Computed values

| compound | space group | case | functional | remark | result | measured |
|---|---|---|---|---|---|---|
| CF2Ti2 MXene | - | 2D slab, 1 layer | r2SCAN+D3(BJ) | - | enthalpy of formation -2.39 eV atom⁻¹ | - |
| Al3AsGaP3 | P3m1 | (11-20)-oriented surface, 9.7 Å film | HSE06 | - | computed band-gap energy 2.36 eV | - |
| Cu2Ni3PdSn2 | Pn-3m | - | PBEsol | doubtful: the cell and its end members may not have kept one structure | enthalpy of mixing ΔH_mix from the Fm-3m end members Ni2CuSn and Pd2CuSn 33.41 meV/atom | - |
| Al5As4In2P3 | R3m | silicon substitutional on phosphorus (next to 4 Al), 1 in 9 | AM05 | - | maximum local spin moment 0.092 μ_B | - |
| ZrMoS4 | P-3m1 | N substituting for S (site 4 of 4), 1 in 32 | LDA | doubtful: it includes the strain energy of another functional's geometry | energy of substitution 1.88 eV | - |
| CdZn3Se4 | R3m | neutral Zn vacancy (site 1 of 3), 32-atom cell | r²SCAN | doubtful: the moment doesn't fit the electron count, so bands are partly filled on this k-mesh | computed widest band gap in the vicinity of the Fermi level 1.350 eV; computed gap between the highest occupied and lowest unoccupied levels 0.000 eV | CdZn3Se4 (alloy, F-43m): band gap = 2.46 eV (film, 15 K, photoluminescence) |
| NbO4Ti | Cm | neutral vacancy on the oxygen sublattice (site 8 of 9), 36-atom cell, from the pure elements | HSE06 | doubtful: it includes the strain energy of another functional's geometry | formation enthalpy 5.46 eV | - |
| Br6K2V | - | (111) surface slab, about 12 Å thick (on the ordered crystal's own axes), with Cs for the outermost K | PBEsol | - | D(E) averaged from about 0.2 eV below to about 0.2 eV above EF 0.719 states/eV per atom; spin polarization around the Fermi energy 100 %; maximum local spin moment 1.056 μ_B | - |
| Mo5Nb2Ta | I4/mmm | - | PBEsol | - | D(E) averaged from about 0.2 eV below to about 0.2 eV above EF 0.529 states/eV per atom; isotropic shear modulus μ (Hill approximation) 104.8 GPa; polycrystalline Young's modulus (Hill) 275.4 GPa; stiffness matrix element C11 378.0 GPa; stiffness matrix element C12 211.8 GPa; stiffness matrix element C13 151.6 GPa | - |
| BaCa3Cd8Sr4 | R3m | - | r²SCAN | - | mean atomic volume 36.6 A^3/atom | - |
| Mn2S6Sn | C2/m | 2D slab, 1 layer | HISS | - | electron affinity (EA) 5.63 eV | - |
| K2MoO3S | P-1 | fluorine substitutional on sulfur, 1 in 4 | AM05 | doubtful: it includes the strain energy of another functional's geometry | energy of substitution -1.42 eV | - |
| Ca2MgSr2 | I4/mmm | (100)-oriented surface, 6.2 Å film | r²SCAN | doubtful: it includes the strain energy of another functional's geometry | surface formation energy 0.54 J/m² | - |
| BiCsSTe | R3m | (11-20)-oriented surface, 8.7 Å film | r²SCAN | - | IP 4.21 eV | - |
| MgScRhIn3 | Pmma | - | PBEsol | - | D(E) averaged from about 0.4 eV below to about 0.4 eV above EF 0.333 states/eV per atom | - |
| Hg4Se3Te | Pmn21 | neutral Hg vacancy (site 1 of 3), 32-atom cell, from the pure elements | AM05 | doubtful: it includes the strain energy of another functional's geometry | formation enthalpy 2.07 eV | - |
| AlCu2Sc4Zn | R-3m | (11-20)-oriented surface, 4.6 Å film | r²SCAN | - | work function Φ 3.69 eV | - |
| CoNi2Pt3 | C2/m | (010)-oriented surface, 8.0 Å film | PBEsol | - | net spin moment 0.81 μ_B/atom | - |
| Fe2Ga5InSc8 | I4/mmm | - | PBEsol | - | K0 94 GPa | - |
| Ba3O9Ti2Zr | Amm2 | neutral vacancy on the barium sublattice (site 2 of 2), 30-atom cell | MS-B86bl | - | cell spin magnetic moment 1.996 μ_B; maximum local spin moment 0.391 μ_B | - |
| Hf3S2Se8Ti2 | P3m1 | neutral vacancy on the titanium sublattice (next to 6 Se), 45-atom cell | HSE06+D3(BJ) | - | computed widest band gap in the vicinity of the Fermi level 0.578 eV; computed gap between the highest occupied and lowest unoccupied levels 0.578 eV | - |
| Li2In2SiS6 | Cc | neutral S vacancy (site 6 of 6), 44-atom cell | PBEsol | - | computed widest band gap in the vicinity of the Fermi level 2.022 eV; computed gap between the highest occupied and lowest unoccupied levels 2.022 eV | undoped Li2In2SiS6 (Cc): band gap = 3.61 eV |
| As3Ba2PSb2 | P1 | - | r²SCAN | - | mass density 5.393 g/cm^3; nearest-neighbor distance averaged over all atoms 2.674 Å; a-axis lattice constant 6.267 Å; length of lattice vector b 6.525 Å; cell length c 6.529 Å; avg. distance from As to its 2 NNs 2.536 Å | - |
| F3InTl | I4/mmm | (100)-oriented surface, 8.6 Å film | PBEsol | - | surface formation energy 0.27 J/m² | - |